Simulation summary

Crystal & Symmetry & Case & Functional & Remark & Result & experiment \\
\hline
alpha-magnesium chloride & - & sheet, 4 layers thick & DFT (LDA) & - & VBM depth below vacuum 8.48 eV & - \\
anatase (titanium dioxide) & - & (110) slab, 4.0-Å-thick slab & PBE+U & - & electron affinity χ 3.40 eV & TiO2 (anatase, I41/amd): electron affinity = 4.1 eV (conduction band minimum relative to vacuum) \\
(110) body-centered cubic niobium surface & - & 7.0-Å-thick slab & WC & - & electronic density of states near the Fermi level (within about 0.2 eV) 1.395 states/eV per atom & - \\
(100) Ru$_2$NiSi$_6$ surface & Immm, no. 71 & 3.9-Å-thick slab & DFT-r2SCAN & - & surface energy σ 1.36 J/m^2 & - \\
(110) zinc-blende cadmium telluride surface & - & 4.7-Å-thick slab & DFT-PBE & - & electron affinity χ 3.46 eV & CdTe (F-43m): electron affinity = 4.28 eV (p-type) \\
RuB2 & Pmmn & neutral O interstitial, 24-atom cell, B-rich & DFT-r2SCAN & - & formation energy 1.04 eV & - \\
AlBAsSb & R3m, no. 160 & - & DFT-r2SCAN & - & lattice parameter along the a axis 3.870 Å; c-axis length 19.67 Å & - \\
(110) zinc-blende indium antimonide surface & - & 11.5-Å-thick slab & WC & doubtful: it includes the strain energy of another functional's geometry & surface energy σ 0.47 J/m^2 & - \\
In$_3$GaAs$_2$Sb$_2$ & P$\bar{4}$m2, no. 115 & neutral Ga-on-In antisite (next to 4 As), 32-atom cell, chemical potentials of the pure elements & MACE-MPA-0 (machine-learned potential) & - & formation energy -0.01 eV & - \\
Sn$_2$SSe$_2$Te & Pm, no. 6 & sheet, 1-layer slab & rev-vdW-DF2 & - & ΔH$_f$ -0.22 eV/atom & - \\
Ba$_3$SrSi$_8$ & R32, no. 155 & neutral interstitial H, 24-atom cell, chemical potentials of the pure elements & DFT-PBEsol & - & formation energy 0.08 eV & - \\
MnCoNi2 & Pmmm & (110) surface, 8.1 Å film & DFT-PBEsol & not the ground state & work function 4.95 eV & - \\
(010) In$_2$GaP$_2$As surface & Imm2, no. 44 & 18.3-Å-thick slab & DFT-PBE & - & VBM depth below vacuum 4.96 eV & - \\
SnGe3 & P63mc & Al substituting for Sn, 25% Al & DFT-PBE & - & electronic density of states near the Fermi level (within about 0.4 eV) 0.174 states/eV per atom & - \\
Sn$_2$SiGe$_3$ & P3m1, no. 156 & Sb-on-Sn substitution (next to 4 Sn), substitution level 1/12 & DFT-PBE & doubtful & energy of substitution 0.12 eV & - \\
(010) ZnAuGe$_2$ surface & Pmn2$_1$, no. 31 & 13.0-Å-thick slab & DFT-PBEsol & - & work function 4.37 eV & - \\
In2CS & P3m1 & Sn substituting for In (4-fold site), under +1% of biaxial strain in the (0001) plane (on the ordered crystal's own axes), 5.56% Sn & DFT-PBEsol & - & lattice parameter along the a axis 3.828 Å; c-axis length 6.604 Å; average nearest-neighbor distance at the doped site 2.153 Å; volumetric strain based on volume per atom 0.270 % & - \\
Zn$_2$SnGeO$_6$ & R3, no. 146 & - & DFT-PBE & - & lattice parameter along the a axis 5.215 Å; c-axis length 13.76 Å; crystallographic density D$_x$ 6.427 g cm⁻³; mean nearest-neighbour distance 1.965 Å; mean separation ⟨d⟩ between germanium and its 6 closest neighbors 1.943 Å & - \\
(110) zinc-blende ZnSe surface & - & 12.0-Å-thick slab & DFT-r2SCAN & - & electron affinity χ 3.70 eV & electron affinity = 4.12 eV ((110) face, photoemission ionisation energy minus band gap) \\
(100) CdZn$_2$S$_2$Se surface & Imm2, no. 44 & 6.0-Å-thick slab & HSE06@PBE & - & calculated minimum direct energy gap 2.837 eV & - \\
InPS$_4$ & I$\bar{4}$, no. 82 & neutral In vacancy, 30-atom supercell & DFT-PBE & - & average outward breathing displacement of the defect's nearest neighbours 0.357 Å; largest atomic shift in the host crystal 1.084 Å & - \\
(11$\bar{2}$0) HfSiC$_2$ surface & P3m1, no. 156 & 8.4-Å-thick slab & DFT-r2SCAN & - & calculated minimum direct energy gap 1.559 eV & - \\
(001) MoGeSi surface & Cmcm, no. 63 & 9.3-Å-thick slab & DFT-r2SCAN & - & calculated bandgap energy 0.00 eV & - \\
4H-Ge & P63/mmc & (0001) surface, 19.7 Å film, hydrogen-capped & DFT-PBEsol & - & VBM depth below vacuum 4.19 eV & - \\
Cs$_2$Sn$_2$Cl$_3$Br$_3$ & Amm2, no. 38 & - & DFT-PBE & - & m$_e$* 0.20 m_e & - \\
MgZrN2 & R-3m & (11-20) surface, 6.4 Å film & DFT-HSE06 & - & VBM depth below vacuum 4.60 eV & - \\
FeSi-type AuBe & - & - & PBE+SOC & - & electronic density of states near the Fermi level (within about 0.2 eV) 0.242 states/eV per atom & - \\
(100) WRuO$_4$ surface & Cmmm, no. 65 & 13.6-Å-thick slab & PET-OMAD-S (machine-learned potential) & - & surface energy σ 1.41 J/m^2 & - \\
(010) Pt$_2$GeSi surface & Pmc2$_1$, no. 26 & 6.1-Å-thick slab & DFT-PBE & - & work function 4.72 eV & - \\
η-AuSn4 & Ccce & (001) surface, 9.8 Å film & DFT-PBEsol & - & electronic density of states near the Fermi level (within about 0.2 eV) 0.448 states/eV per atom & - \\
YScInN$_3$ & P3m1, no. 156 & neutral In vacancy, 24-atom cell, chemical potentials of the pure elements & DFT-PBEsol & - & formation energy 5.20 eV & - \\
GeHf$_2$N$_4$ & Pm, no. 6 & - & DFT-HSE06 & - & calculated bandgap energy 2.63 eV & - \\